Calculated properties

- Pt$_{5}$Al$_{3}$ (space group Cmmm): DFT (PBE) E$_{form}$ -0.90 eV atom⁻¹; vs experiment: Pt5Al3 (Pbam): formation enthalpy -704 kJ/mol (quoted from the de Boer and Pretorius compilations)
- LaIr2PtIn4 (space group P4/mmm): DFT (r2SCAN) E$_{form}$ -0.57 eV atom⁻¹
- Al2O3 (space group Cmc21): DFT (r2SCAN) E$_{form}$ -3.21 eV atom⁻¹; vs experiment: Al2O3 (α, R-3c): formation enthalpy -1675 kJ/mol (298 K)
- NiMnCrO4 (space group C2/c): r2SCAN+U E$_{form}$ -1.88 eV atom⁻¹
- BaSrAuCl2F3 (space group Cmme): DFT (r2SCAN) E$_{form}$ -3.00 eV atom⁻¹
- Li3MgNi4O8 (space group P-1): DFT (r2SCAN) E$_{form}$ -1.67 eV atom⁻¹
- CsNbN$_{2}$ (space group I$\bar{4}$2d): r2SCAN+rVV10 E$_{form}$ -1.06 eV atom⁻¹
- Ca$_{2}$ZnAs$_{2}$ (space group Cmc2$_{1}$): DFT (r2SCAN) E$_{form}$ -1.16 eV atom⁻¹
- YbZrOs$_{4}$ (space group P$\bar{3}$m1): DFT (r2SCAN) E$_{form}$ -0.32 eV atom⁻¹
- NaNdFeWO$_{6}$ (space group P2$_{1}$): r2SCAN+U E$_{form}$ -2.55 eV atom⁻¹
- Ba2CuO2Cl (space group P63mc): r2SCAN+rVV10 E$_{form}$ -2.35 eV atom⁻¹
- Ba2Zn3As2O2 (space group I4/mmm): r2SCAN+rVV10 E$_{form}$ -1.50 eV atom⁻¹
- Pb2MgReO6 (space group Fm-3m): DFT (r2SCAN) E$_{form}$ -1.80 eV atom⁻¹
- TlSbTe2 (space group R-3m): r2SCAN+rVV10 E$_{form}$ -0.22 eV atom⁻¹
- CsB$_{2}$F$_{7}$ (space group Pba2): DFT (PBE) E$_{form}$ -2.95 eV atom⁻¹
- Ba$_{3}$Cu$_{6}$O$_{8}$Br$_{2}$ (space group P4/mmm): r2SCAN+rVV10 E$_{form}$ -1.50 eV atom⁻¹
- GdMg7Rh2 (space group P2/m): DFT (r2SCAN) E$_{form}$ -0.26 eV atom⁻¹
- LiMgSbO4 (space group C2/m): DFT (r2SCAN) E$_{form}$ -2.15 eV atom⁻¹
- CsNaThF$_{6}$ (space group R$\bar{3}$): DFT (r2SCAN) E$_{form}$ -3.85 eV atom⁻¹
- Co2TeO6 (space group P42/mnm): r2SCAN+rVV10 E$_{form}$ -1.26 eV atom⁻¹
- ZrBe$_{2}$Si$_{2}$ (space group P$\bar{3}$m1), no spin: DFT (r2SCAN) E$_{form}$ -0.25 eV atom⁻¹
- Ti$_{2}$PtC (space group P6$_{3}$/mmc): DFT (r2SCAN) E$_{form}$ -0.91 eV atom⁻¹
- AgMgO$_{2}$ (space group P4$_{2}$/mmc): DFT (r2SCAN) E$_{form}$ -1.46 eV atom⁻¹
- Sr$_{3}$Bi$_{2}$Fe$_{2}$O$_{9}$ (space group Imm2): DFT (r2SCAN) E$_{form}$ -2.11 eV atom⁻¹